DFT results

TaMoCN (R3m) by PBEsol → theoretical density 11.86 g/cm³, nearest-neighbor distance averaged over all atoms 2.125 Å, lattice parameter a 3.102 Å, c 15.27 Å, Mo-site bond length averaged over the 6 nearest neighbours 2.231 Å
ordered In0.5Al0.5N (Pna21) by r²SCAN → theoretical density 5.538 g/cm³, nearest-neighbor distance averaged over all atoms 1.954 Å, lattice parameter a 5.715 Å, b-axis length 6.647 Å, c 5.362 Å, minimum In–neighbor distance d_min 2.152 Å
WIr (P4/mmm) by PBE → theoretical density 20.57 g/cm³, nearest-neighbor distance averaged over all atoms 2.776 Å, lattice parameter a 2.776 Å, c 3.939 Å, Ir-site bond length averaged over the 12 nearest neighbours 2.779 Å
InNbS4 (P-6m2) by PBE+D3(BJ) → theoretical density 4.638 g/cm³, nearest-neighbor distance averaged over all atoms 2.544 Å, lattice parameter a 3.400 Å, c 12.02 Å, In-site bond length averaged over the 6 nearest neighbours 2.599 Å
SnPtS4 (C2/m) by PBE+D3(BJ) → theoretical density 5.985 g/cm³, nearest-neighbor distance averaged over all atoms 2.427 Å, lattice parameter a 12.48 Å, b-axis length 3.615 Å, c 6.256 Å, conventional unit-cell parameter β 119.6 degrees
LaScO3 (P3m1) by PBEsol → theoretical density 5.681 g/cm³, nearest-neighbor distance averaged over all atoms 2.180 Å, lattice parameter a 3.679 Å, c 5.780 Å, Sc-site bond length averaged over the 4 nearest neighbours 2.098 Å [experiment: LaScO3 (perovskite, Pnma): density = 5.786 g/cm³ (from unit-cell volume)]
NaAs (P4/mmm) by PBE → theoretical density 3.952 g/cm³, nearest-neighbor distance averaged over all atoms 3.005 Å, lattice parameter a 3.005 Å, c 4.555 Å, As-site bond length averaged over the 12 nearest neighbours 3.078 Å
ordered W0.5Mo0.5Se2 (Pm) by PBE+D3(BJ) → theoretical density 8.138 g/cm³, nearest-neighbor distance averaged over all atoms 2.542 Å, lattice parameter a 5.917 Å, b-axis length 3.278 Å, c 12.53 Å, conventional unit-cell parameter β 90.00 degrees
GeTeSe4 (Cmmm) by PBEsol → theoretical density 5.423 g/cm³, nearest-neighbor distance averaged over all atoms 2.609 Å, lattice parameter a 8.894 Å, b-axis length 9.111 Å, c 3.900 Å, mean first-shell distance at the Se site 2.766 Å
ilmenite NaBiO3 by r²SCAN → theoretical density 6.490 g/cm³, nearest-neighbor distance averaged over all atoms 2.145 Å, lattice parameter a 5.587 Å, c 15.90 Å, minimum Bi–neighbor distance d_min 2.094 Å [experiment: density = 6.5 g/cm³ (given as relative density), a = 5.56, c = 16.02 Å (diffraction)]
LiCuBr2 (P4/mmm) by PBE → theoretical density 4.740 g/cm³, nearest-neighbor distance averaged over all atoms 2.721 Å, lattice parameter a 3.848 Å, c 5.448 Å, Br-site bond length averaged over the 6 nearest neighbours 2.722 Å
ordered Cd0.5Zn0.5Se0.5Te0.5 (R3m) by PBE → theoretical density 5.368 g/cm³, nearest-neighbor distance averaged over all atoms 2.638 Å, lattice parameter a 4.359 Å, c 21.68 Å, Cd-site bond length averaged over the 4 nearest neighbours 2.759 Å
B2 YZn (Pm-3m) by PBEsol → theoretical density 5.882 g/cm³, nearest-neighbor distance averaged over all atoms 3.047 Å, lattice parameter a 3.518 Å, Zn-site bond length averaged over the 8 nearest neighbours 3.047 Å [experiment: a = 3.558 Å (β' (ordered beta-brass type), single crystal, 4.2 K, X-ray diffraction)]
HgCr2S4 (Fd-3m), -1% [001] uniaxial strain by PBEsol → theoretical density 5.485 g/cm³, nearest-neighbor distance averaged over all atoms 2.394 Å, minimum first-shell coordination distance d_min of Cr 2.378 Å, first-shell Cr bond distance (max.) 2.384 Å, average Poisson strain 0.387 % [experiment: unstrained HgCr2S4 (spinel, Fd-3m): density = 5.32 g/cm³]
PbSi3C3Sn (P3m1), -3% uniaxial strain along [11-20] by rev-vdW-DF2 (remark: doubtful: the cells may differ in a second way, such as a distortion that only some of them made, so their differences needn't come from the stated change) → theoretical density 6.089 g/cm³, average Poisson strain 0.424 %
Pr3InC (Pm-3m) by PBE → theoretical density 7.104 g/cm³, nearest-neighbor distance averaged over all atoms 2.732 Å, lattice parameter a 5.046 Å, In-site bond length averaged over the 12 nearest neighbours 3.568 Å [experiment: a = 5.09 Å (cubic antiperovskite)]
YCl (P63mc) by r2SCAN+D3(BJ) → theoretical density 3.991 g/cm³, nearest-neighbor distance averaged over all atoms 2.698 Å, lattice parameter a 3.580 Å, c 9.323 Å, minimum Y–neighbor distance d_min 2.698 Å
YScAl2O6 (P21/c) by r²SCAN → theoretical density 4.108 g/cm³, nearest-neighbor distance averaged over all atoms 1.836 Å, lattice parameter a 5.154 Å, b-axis length 5.196 Å, c 9.855 Å, conventional unit-cell parameter β 119.6 degrees
AlNbAs2Cl2 (P2/m) by r2SCAN+D3(BJ) → theoretical density 4.549 g/cm³, nearest-neighbor distance averaged over all atoms 2.523 Å, lattice parameter a 6.198 Å, b-axis length 3.018 Å, c 6.693 Å, conventional unit-cell parameter β 96.77 degrees
ordered ZnTe0.5Se0.5 (P3m1) by r²SCAN → theoretical density 5.458 g/cm³, nearest-neighbor distance averaged over all atoms 2.519 Å, lattice parameter a 4.169 Å, c 13.63 Å, Te-site bond length averaged over the 4 nearest neighbours 2.608 Å
hexagonal FeSe (P63/mmc) by PBE → theoretical density 6.601 g/cm³, nearest-neighbor distance averaged over all atoms 2.569 Å, lattice parameter a 3.642 Å, c 5.904 Å, Fe-site bond length averaged over the 6 nearest neighbours 2.569 Å [experiment: density = 6.7 g/cm³ (hexagonal, 298 K), a = 3.617, c = 5.88 Å (NiAs type)]
MgSc2S4 (Fd-3m), +3% biaxial strain parallel to (001) by PBEsol → theoretical density 2.685 g/cm³, nearest-neighbor distance averaged over all atoms 2.487 Å, minimum first-shell coordination distance d_min of Mg 2.460 Å, first-shell Mg bond distance (max.) 2.460 Å, strain perpendicular to the (001) plane -4.637 %
Sc8AlBN10 (R-3m) by PBE → theoretical density 4.195 g/cm³, nearest-neighbor distance averaged over all atoms 2.186 Å, lattice parameter a 3.129 Å, c 75.27 Å, B-site bond length averaged over the 6 nearest neighbours 2.038 Å
LaSbAl2O6 (I-42m) by r²SCAN → theoretical density 6.405 g/cm³, nearest-neighbor distance averaged over all atoms 2.009 Å, lattice parameter a 5.294 Å, c 7.596 Å, Sb-site bond length averaged over the 12 nearest neighbours 2.665 Å
willemite-II Si3N4 (I-43d) by PBEsol → theoretical density 3.461 g/cm³, nearest-neighbor distance averaged over all atoms 1.748 Å, lattice parameter a 6.457 Å, Si-site bond length averaged over the 4 nearest neighbours 1.748 Å [experiment: Si3N4 (β, P63/m): density = 3.2 g/cm³ (whisker)]
Sr2CdAlBi4 (I-4m2) by PBE → theoretical density 7.563 g/cm³, nearest-neighbor distance averaged over all atoms 3.242 Å, lattice parameter a 4.803 Å, Al-site bond length averaged over the 12 nearest neighbours 3.405 Å
CO2 (C2/c) by PBEsol → theoretical density 3.160 g/cm³, nearest-neighbor distance averaged over all atoms 1.373 Å, lattice parameter a 7.156 Å, b-axis length 3.887 Å, c 7.268 Å, conventional unit-cell parameter β 113.8 degrees [experiment: CO2 (cubic, Pa-3): density = 1.56 g/cm³ (194 K)]
ScB5P6 (Amm2) by PBE+D3(BJ) → theoretical density 2.538 g/cm³, nearest-neighbor distance averaged over all atoms 1.901 Å, lattice parameter a 6.242 Å, b-axis length 3.249 Å, c 18.38 Å, Sc-site bond length averaged over the 3 nearest neighbours 2.327 Å
Ru5Mo (P-3m1) by PBE → theoretical density 11.78 g/cm³, nearest-neighbor distance averaged over all atoms 2.675 Å, lattice parameter a 2.738 Å, c 26.10 Å, Mo-site bond length averaged over the 12 nearest neighbours 2.736 Å
FeAgSnSb (Pmn21) by PBE → theoretical density 8.259 g/cm³, nearest-neighbor distance averaged over all atoms 2.706 Å, lattice parameter a 3.272 Å, b-axis length 8.794 Å, c 5.650 Å, Fe-site bond length averaged over the 10 nearest neighbours 2.876 Å
AuSb2 (Fm-3m) by PBE → theoretical density 8.998 g/cm³, nearest-neighbor distance averaged over all atoms 2.978 Å, lattice parameter a 6.876 Å, Sb-site bond length averaged over the 4 nearest neighbours 2.978 Å [experiment: a = 6.656 Å (diffraction); AuSb2 (pyrite type, Pa-3): density = 9.89 g/cm³ (X-ray density)]
TaHfS2Se2 (P3m1) by PBE+D3(BJ) → theoretical density 7.543 g/cm³, nearest-neighbor distance averaged over all atoms 2.549 Å, lattice parameter a 3.462 Å, c 12.33 Å, Hf-site bond length averaged over the 6 nearest neighbours 2.590 Å